First-principles data

| crystal | space group | case | method | remark | volume [Å³/atom] | expt. |
|---|---|---|---|---|---|---|
| La2Ru6SiGe3 | P-6m2 | - | DFT-PBEsol | - | 16.9 | - |
| simple cubic tin | - | - | PET-OMat-S (machine-learned potential) | - | 29.4 | Sn (I41/amd): volume 27.06 Å³/atom (298 K, diffraction) |
| kieserite-type MgH₂SeO₅ | - | [010] axis strained uniaxially by -3% | DFT-PBE | - | 11.1 | - |
| Cs₂Pb₂Cl₃IBr₂ | Pmm2, No. 25 | +2% biaxial strain parallel to (001) | DFT-r2SCAN | - | 42.1 | - |
| HfZr₂CN₂ | P3m1, No. 156 | at 4 gigapascals | MACE-MPA-0 (machine-learned potential) | - | 12.1 | - |
| In₂Ga₃N₅ | R3m, No. 160 | - | DFT-PBEsol | - | 13.0 | - |
| GaInPSb | R3m, No. 160 | [0001] axis strained uniaxially by +0.8% | DFT-PBEsol | - | 27.0 | - |
| V₃CrO₈ | Cmmm, No. 65 | - | MACE-MPA-0 (machine-learned potential) | - | 10.2 | - |
| MgZnSeTe | Pmm2 | +1.5% biaxial strain in the (001) plane | PET-OMat-S (machine-learned potential) | - | 28.9 | - |
| Zn₂SSe | P3m1, No. 156 | [11-20] axis strained uniaxially by +1.5% | DFT-PBE | - | 21.9 | - |
| Ti₂Nb₂CN₃ | Pmmm, No. 47 | [010] axis strained uniaxially by +0.5% | PET-OMAD-S (machine-learned potential) | - | 10.2 | - |
| NbRuCoAl | P4mm, No. 99 | - | DFT-PBEsol | - | 13.6 | - |
| Na₃Cu₅O₄ | Cm, No. 8 | -0.8% biaxial strain parallel to (001) | DFT-PBEsol | - | 13.6 | - |
| Sc4YN5 | I4/mmm | - | PET-OMAD-S (machine-learned potential) | - | 11.8 | - |
| MgSiN₂ (magnesium silicon nitride) | P3m1, No. 156 | - | PET-OMat-S (machine-learned potential) | - | 11.1 | - |
| AlN (aluminum nitride) | F-43m, No. 216 | -1% biaxial strain parallel to (111) | MACE-MPA-0+D3(BJ) (machine-learned potential) | - | 10.3 | unstrained AlN (P63mc): volume 10.43 Å³/atom (diffraction) |
| Cs₆Ni₂O₅ | C2/m, No. 12 | - | PBE+U | - | 26.1 | - |
| W2Mo2SSe7 | Cm | +0.75% biaxial strain in the (100) plane | CHGNet 0.3.0+D3(BJ) (machine-learned potential) | - | 19.7 | - |
| Zn₂FeSi | Fm-3m, No. 225 | - | DFT (LDA) | not the ground state; doubtful | 12.3 | - |
| cubic scandium nitride | - | at 5 gigapascals | PET-OMAD-S (machine-learned potential) | - | 10.9 | ScN (Fm-3m) at ambient pressure: volume 10.94 Å³/atom (diffraction) |
| MgPbS₂ | P-4m2, No. 115 | - | TPSS | - | 29.1 | - |
| Pd₂GeSi | P4mm, No. 99 | - | DFT-r2SCAN | - | 15.0 | - |
| Dy₂CoP₂ | P-3m1, No. 164 | - | DFT-PBE | - | 19.1 | - |
| SrCaZr2O6 | I-42m | - | DFT-r2SCAN | - | 13.6 | - |
| rock-salt hafnium nitride | Fm-3m, No. 225 | -0.5% biaxial strain parallel to (001) | PET-OMat-S (machine-learned potential) | - | 11.6 | unstrained HfN (Fm-3m): volume 11.53 Å³/atom (diffraction) |
| GeCSi₆ | Cm, No. 8 | - | DFT-PBEsol | - | 17.6 | - |
| NiGe (nickel germanide) | P6₃/mmc, No. 194 | - | DFT-PBEsol | - | 13.6 | NiGe (Pnma): volume 13.40 Å³/atom (diffraction) |
| SnCdSe₂ | P3m1, No. 156 | - | DFT-PBE | - | 34.0 | - |
| Cu2AuAl | Fm-3m | at 5 GPa | DFT-PBE | - | 13.7 | - |
| Pt₃S₂Se₄ | C2/m, No. 12 | -2.4% biaxial strain parallel to (001) | optB88-vdW | doubtful: it relaxed to a cell whose proportions differ from the given one's by over 8% | 21.1 | - |
| MnFe2Ni3 | P4/mmm | +1% biaxial strain in the (001) plane | MEAM (force field) | - | 11.7 | - |
| NiZrO₃ | R3c, No. 161 | - | DFT-PBEsol | - | 11.0 | - |